{"compound": "Ga4As3P", "space_group": "P-43m", "method": "DFT-PBE", "density ρ [g/cm^3]": 4.832, "average nearest-neighbor distance [Å]": 2.438, "lattice parameter a [Å]": 5.685, "average nearest-neighbor distance around P (CN = 4) [Å]": 2.415, "average nearest-neighbor distance around As (CN = 4) [Å]": 2.478}
{"compound": "Cd2HfSb4SrZn2", "space_group": "P2/m", "method": "DFT-PBEsol", "density ρ [g/cm^3]": 7.458, "average nearest-neighbor distance [Å]": 2.817, "lattice parameter a [Å]": 6.932, "b-axis lattice constant [Å]": 4.694, "c-axis lattice parameter [Å]": 7.586, "lattice angle β of the conventional cell [°]": 90.35}
{"compound": "Al3N4Y", "space_group": "Cmmm", "method": "DFT-PBEsol", "density ρ [g/cm^3]": 4.721, "average nearest-neighbor distance [Å]": 2.081, "lattice parameter a [Å]": 6.095, "b-axis lattice constant [Å]": 8.523, "c-axis lattice parameter [Å]": 3.059, "average nearest-neighbor distance around Al (CN = 6) [Å]": 2.115}
{"compound": "Ge4HfSi4Zr3", "space_group": "C222", "method": "DFT-PBEsol", "density ρ [g/cm^3]": 7.045, "average nearest-neighbor distance [Å]": 2.675, "lattice parameter a [Å]": 8.727, "b-axis lattice constant [Å]": 9.023, "c-axis lattice parameter [Å]": 5.118, "average nearest-neighbor distance around Zr (CN = 10) [Å]": 2.847}
{"compound": "orthorhombic ZnSiN2", "space_group": "Pna21", "method": "DFT-PBE", "density ρ [g/cm^3]": 4.780, "average nearest-neighbor distance [Å]": 1.827, "lattice parameter a [Å]": 5.281, "b-axis lattice constant [Å]": 6.305, "c-axis lattice parameter [Å]": 5.070, "average nearest-neighbor distance around Zn (CN = 4) [Å]": 2.064, "measured": "a = 5.246, b = 6.28, c = 5.022 Å (powder XRD, on the paper's own axes)"}
{"compound": "AgAs2AuO6", "space_group": "C2/c", "method": "DFT-PBE", "density ρ [g/cm^3]": 4.740, "average nearest-neighbor distance [Å]": 1.780, "lattice parameter a [Å]": 12.77, "b-axis lattice constant [Å]": 11.97, "c-axis lattice parameter [Å]": 5.067, "lattice angle β of the conventional cell [°]": 94.90}
{"compound": "Mg2Cd2SeS3", "space_group": "Cm", "method": "DFT-PBEsol", "density ρ [g/cm^3]": 3.805, "average nearest-neighbor distance [Å]": 2.481, "lattice parameter a [Å]": 15.09, "b-axis lattice constant [Å]": 4.124, "c-axis lattice parameter [Å]": 7.141, "lattice angle β of the conventional cell [°]": 118.2}
{"compound": "Rh2LiAuPb8", "space_group": "P422", "method": "DFT-PBEsol", "density ρ [g/cm^3]": 12.61, "average nearest-neighbor distance [Å]": 2.905, "lattice parameter a [Å]": 6.883, "c-axis lattice parameter [Å]": 5.746, "average nearest-neighbor distance around Au (CN = 10) [Å]": 2.960, "average nearest-neighbor distance around Li (CN = 10) [Å]": 2.911}
{"compound": "ordered In0.5Ga0.5Se", "space_group": "Pm", "method": "PBE+D3(BJ)", "density ρ [g/cm^3]": 5.316, "average nearest-neighbor distance [Å]": 2.509, "lattice parameter a [Å]": 6.762, "b-axis lattice constant [Å]": 3.887, "c-axis lattice parameter [Å]": 8.441, "lattice angle β of the conventional cell [°]": 105.3}
{"compound": "InN3Sc2", "space_group": "C2/m", "method": "DFT-PBEsol", "density ρ [g/cm^3]": 5.851, "average nearest-neighbor distance [Å]": 2.234, "lattice parameter a [Å]": 16.61, "b-axis lattice constant [Å]": 3.212, "c-axis lattice parameter [Å]": 5.560, "lattice angle β of the conventional cell [°]": 109.1}
{"compound": "MoSe3Te3W2", "space_group": "Cm", "method": "r2SCAN+D3(BJ)", "density ρ [g/cm^3]": 8.748, "average nearest-neighbor distance [Å]": 2.595, "lattice parameter a [Å]": 5.922, "b-axis lattice constant [Å]": 10.26, "c-axis lattice parameter [Å]": 7.053, "lattice angle β of the conventional cell [°]": 106.3}
{"compound": "Al2Ga9InS9Se3", "space_group": "P31m", "method": "PBE+D3(BJ)", "density ρ [g/cm^3]": 3.998, "average nearest-neighbor distance [Å]": 2.381, "lattice parameter a [Å]": 6.341, "c-axis lattice parameter [Å]": 15.77, "average nearest-neighbor distance around In (CN = 4) [Å]": 2.563, "average nearest-neighbor distance around Al (CN = 4) [Å]": 2.355}